At the HSE06 level, the point defect $\mathrm{Cu_{Cd}}$ (site 1 of 2) in monoclinic Cd$_2$ZnTe$_3$ in Cc, monoclinic (1 in 12) shows a calculated width of the largest electronic gap close to E$_F$ of 1.598 eV and a calculated energy gap between occupied and unoccupied states of 0.000 eV.
According to PBEsol, a neutral Ni vacancy in LaScNi2Sn2 in C2/m (24-atom cell) has an electronic density of states near the Fermi level (within about 0.4 eV) of 0.674 states/eV per atom.
At the PBEsol level, Sc substituting for Cr in rock-salt CrN in Fm-3m (1 in 16) (remark: not the ground state) shows an energy of substitution of -3.26 eV.
According to HSE06, Si substituting for Ga (site 1 of 3) in In3Ga3Al2Sb8 in Cm (1 in 9) (remark: doubtful: it includes the strain energy of another functional's geometry) has an energy of substitution of 1.68 eV.
According to vdW-DF2, the (11$\bar{2}$0) face of rhombohedral BeCd$_2$ZnS$_4$ in R3m, rhombohedral (3.8 Å film) (remark: doubtful: it includes the strain energy of another functional's geometry) has a γ$_{surf}$ of 0.24 J/m2.
According to r²SCAN+rVV10, tetragonal Ta$_4$Ir$_5$Zn in P4/mmm, tetragonal has an electronic density of states near the Fermi level (within about 0.2 eV) of 0.698 states/eV per atom.
According to r²SCAN+D3(BJ), the point defect $\mathrm{Nb_{Hf}}$ in monoclinic HfSe$_3$ (hafnium triselenide) in P2$_1$/m, monoclinic (1 in 8) has an electronic density of states near the Fermi level (within about 0.4 eV) of 0.149 states/eV per atom.
At the LDA level, the (1 0 0) face of tetragonal NpAsS in P4/nmm, tetragonal (5.7 Å film) shows a magnetization M of 1.11 μB/atom.
At the HSE03 level, an atomically thin sheet of triclinic SbBO$_3$ in P$\bar{1}$, triclinic (1 layer) shows a VBM depth below vacuum of 6.51 eV.
When LiCrGe2O6 (monoclinic pyroxene, low-temperature, P21/c) is measured, the ordered moment is 2.33 μB (powder, for Cr, neutron diffraction). At the LDA+U level, monoclinic LiCrGe$_2$O$_6$ in C2/c, monoclinic shows a largest atomic spin magnetic moment of 2.818 μ_B.
At the PBEsol level, tetragonal MnAuAg in I4mm, tetragonal shows a lattice parameter a of 3.324 Å, a c of 8.664 Å, a density of 12.48 g/cc, a mean nearest-neighbour distance of 2.728 Å and a minimum distance between any two atoms of 2.713 Å.
According to HSE06, the point defect $\mathrm{O_{i}}$ (q = 0) in tetragonal La$_7$Bi$_2$SbN$_2$ in I4/mmm, tetragonal (24-atom cell) has an electronic density of states near the Fermi level (within about 0.4 eV) of 0.516 states/eV per atom.
According to r²SCAN+SOC, a neutral Ar interstitial in Ba2Mg4Sn3Sb in P-4m2 (30-atom cell) (remark: doubtful) has an electronic density of states near the Fermi level (within about 0.4 eV) of 0.223 states/eV per atom.
At the PET-OMAD-S (machine-learned potential) level, the (1 0 1) face of tetragonal Ta$_4$W$_5$ in I4/mmm, tetragonal (9.1 Å film) shows a γ$_{surf}$ of 3.46 J/m2.
According to PBEsol, trigonal Nb$_2$VS$_6$ in P$\bar{3}$1m, trigonal (remark: doubtful: it includes the strain energy of another functional's geometry) has a formation energy from the elements of -1.05 eV/atom.
According to LDA, the point defect $\mathrm{Cu_{i}}$ (q = 0) in trigonal PbB$_2$O$_3$F$_2$ in P31m, trigonal (24-atom cell) (remark: doubtful) has a M$_{tot}$ per cell of 0.218 μ_B and a largest atomic spin magnetic moment of 0.021 μ_B.
At the PBEsol level, the point defect $\mathrm{Bi_{Se}}$ in tetragonal Cu$_3$AsSe$_4$ in I$\bar{4}$2m, tetragonal (1 in 16) shows an electronic density of states near the Fermi level (within about 0.4 eV) of 0.400 states/eV per atom.
According to HSE06, the point defect $\mathrm{Vac_{K}}$ (q = 0) in tetragonal CsKS in P4/nmm, tetragonal (24-atom cell) (remark: doubtful: the run may have ended in a false, metastable or unconverged electronic or spin state) has a calculated energy gap between occupied and unoccupied states of 0.000 eV.
According to r²SCAN, the point defect $\mathrm{Fe_{Nb}}$ in hexagonal Nb$_3$S$_4$ in P6$_3$/m, hexagonal (16.7% Fe) has an electronic density of states near the Fermi level (within about 0.4 eV) of 0.350 states/eV per atom, a spin polarization near E$_F$ of -2.34 %, a M$_{tot}$ per cell of 2.608 μ_B and a largest atomic spin magnetic moment of 3.072 μ_B.
According to SevenNet-l3i5 (machine-learned potential), orthorhombic Sr$_4$Ta$_3$NbO$_{14}$ in Amm2, orthorhombic has a cell volume per atom of 14.5 Å³/atom.
According to SCAN+rVV10, an atomically thin sheet of hexagonal VSe$_2$ (vanadium diselenide) in P$\bar{6}$m2, hexagonal (1 layer) has a magnetization M of 0.33 μB/atom.
At the PBEsol level, Fe substituting for W in WO3 in P4/nmm (12.5% Fe) (remark: doubtful: the cell isn't fully relaxed) shows a M$_{tot}$ per cell of 3.931 μ_B and a largest atomic spin magnetic moment of 1.801 μ_B.
According to TM, the (1 0 1) face of tetragonal Ir$_3$Ge in I4/mcm, tetragonal (4.4 Å film) has a work function of 4.97 eV.
At the HSE12s level, Sc3CuAl2 in P4/mmm shows an electronic density of states near the Fermi level (within about 0.4 eV) of 0.475 states/eV per atom, a G$_{VRH}$ of 52.00 GPa, an E$_{VRH}$ of 129.0 GPa, an elastic constant C$_{11}$ of 132.8 GPa, an elastic constant C$_{12}$ of 46.95 GPa and an elastic constant C$_{13}$ of 69.51 GPa.
At the PBEsol level, trigonal In$_2$Ga$_2$AsSb$_3$ in P3m1, trigonal shows a formation energy from the elements of -0.06 eV/atom.
At the r²SCAN level, the point defect $\mathrm{Gd_{Ti}}$ in half-Heusler TiPtGe in F$\bar{4}$3m, cubic (1 in 8) (remark: doubtful) shows a M$_{tot}$ per cell of 7.88 μ_B and a largest atomic spin magnetic moment of 7.087 μ_B.
According to MACE-MPA-0 (machine-learned potential), the point defect $\mathrm{Ti_{Mg}}$ (q = 0) in tetragonal Li$_2$MgTiO$_4$ in I$\bar{4}$m2, tetragonal (40-atom cell, from the pure elements) has a ΔE$_f$ of -0.89 eV.
At the optB88-vdW level, the (1 0 0) face of monoclinic WPt$_2$Ni$_2$ in C2/m, monoclinic (9.0 Å film) (remark: doubtful: it includes the strain energy of another functional's geometry) shows a γ$_{surf}$ of 3.09 J/m2.
At the r²SCAN level, NaAgGaAlO4 in I-4 (remark: doubtful) shows a hole conductivity effective mass (directional harmonic mean) of 2.471 mₑ.
According to r²SCAN+rVV10, the (1 1 0) face of tetragonal Ru$_2$Al$_3$ in I4/mmm, tetragonal (8.7 Å film) (remark: doubtful: it includes the strain energy of another functional's geometry) has a γ$_{surf}$ of 2.46 J/m2.
At the MS0 level, the (1 1 0) face of orthorhombic AgInHfS$_3$ in Cmcm, orthorhombic (3.5 Å film) (remark: doubtful: it includes the strain energy of another functional's geometry) shows a γ$_{surf}$ of 0.77 J/m2.
At the OFR2 level, the point defect $\mathrm{Ag_{Au}}$ in tetragonal LaAu$_2$Ge$_2$ in I4/mmm, tetragonal (1 in 10) shows an electronic density of states near the Fermi level (within about 0.4 eV) of 0.292 states/eV per atom.